Computed values

Within r²SCAN, Co8 Fe1 Mn3 Si4 (#221) is found to have a density of 7.66 g/cm³, an energy above competing phases of -2 meV/atom, a cohesive energy of 4.91 eV/atom and a states at Fermi level of 0.22 per eV per atom.
F1 La1 Te1 (#194) was studied in HSE06, where its formation energy equals -2.96 eV/atom.
Within r²SCAN, F6 In1 Pa1 (#148) is found to have a density of 4.69 g/cm³, an energy above competing phases of 84 meV/atom and a cohesive energy of 5.21 eV/atom.
In the lab, LiO (P63/mmc) shows a volume of 8.47 Å³/atom (diffraction). hexagonal lithium peroxide was studied in PBE, where its volume equals 8.3 Å³/atom.
Within r²SCAN, Cu3 F13 Zr1 (#8) is found to have a volume of 13.4 Å³/atom.
arsenic(III) oxide (As2O3) (#43) (gap: HSE06, wavelength: 589, thickness: 500) was studied in an independent-particle absorption spectrum (r2SCAN+rVV10, shifted to HSE06's gap), where its Abbe number equals 28.1.
C5H2N3Cl (#25) was studied in r2SCAN+D4, where its density equals 0.79 g/cm³.
Within r²SCAN, As2 Yb1 Zn2 (#164) is found to have a magnetic moment of 0.00 μB/atom.
Co1 P1 Ru1 (#62) was studied in r²SCAN, where its density equals 8.39 g/cm³, its energy above competing phases equals 141 meV/atom, its cohesive energy equals 5.15 eV/atom and its states at Fermi level equals 0.35 per eV per atom.
As measured, GeAs (tetragonal high-pressure phase (distorted NaCl), quenched, I4mm) has a density of 6.1 g/cm³ (X-ray density). Within r2SCAN+D4, GeAs (C2) is found to have a density of 5.29 g/cm³, an energy above competing phases of 119 meV/atom and a states at Fermi level of 0.29 per eV per atom.
C2 N2 S2 Se1 (#62) was studied in r2SCAN+D4, where its density equals 2.39 g/cm³ and its energy above competing phases equals 436 meV/atom.
Within rev-vdW-DF2, Pt1 Te1 (#166) is found to have a formation energy of -0.27 eV/atom.
As measured, SrTa2O6 (Pnma) has a volume of 13.12 Å³/atom (diffraction). SrTa2O6 (Pnma) was studied in HSE06, where its volume equals 13.2 Å³/atom.
Fr2TaOF5 (I4mm) was studied in r2SCAN+rVV10, where its density equals 6.20 g/cm³ and its energy above competing phases equals 2 meV/atom.
Within r2SCAN+rVV10, BaMnSb2 (Imm2) is found to have a lead of the best altermagnetic order over the best other of 0.3 meV per magnetic atom, a mean altermagnetic splitting of 0.007 eV and a largest altermagnetic splitting of 0.12 eV.
La3 Sb1 Se3 (#161) was studied in r²SCAN, where its electronic permittivity by r2SCAN equals 12.01.
In the lab, KFeS2 (C2/c) shows a band gap of 0.35 eV. Within HSE06, potassium dithioferrate (KFeS2) (#15) is found to have a calculated band gap of 2.47 eV.
Within PBE, N2 Sb1 Th2 (#64) is found to have a formation energy of -1.52 eV/atom.
Cr1 F6 Hg1 K2 (#225) was studied in r2SCAN+U, where its formation energy equals -2.62 eV/atom.
Within r²SCAN, Al1 O8 Rb1 Te2 (#12) is found to have a magnetic moment of 0.00 μB/atom.
Within HSEsol, Li1 Na1 S1 (#129) is found to have a volume of 17.1 Å³/atom.
Experimentally, AgF2 (alpha-AgF2, Pbca) has a band gap of 2.2 eV (ceramic, spectroscopic ellipsometry). Within HSE06, AgF2 (I4/mcm) is found to have a calculated band gap of 1.00 eV.
Experiment gives CdS (P63mc) a band gap of 2.42 eV. greenockite (cadmium sulphide) was studied in G0W0 from r2SCAN, where its least direct gap by G0W0 from r2SCAN equals 2.42 eV and its excess of the least direct gap over the band gap by G0W0 from r2SCAN equals 0.00 eV.
sodium peroxide (Na2O2) (#189) was studied in r²SCAN, where its energy to give off O2 equals 1.43 eV per molecule and its mass that the first step gives off as O2 equals 20.5 %.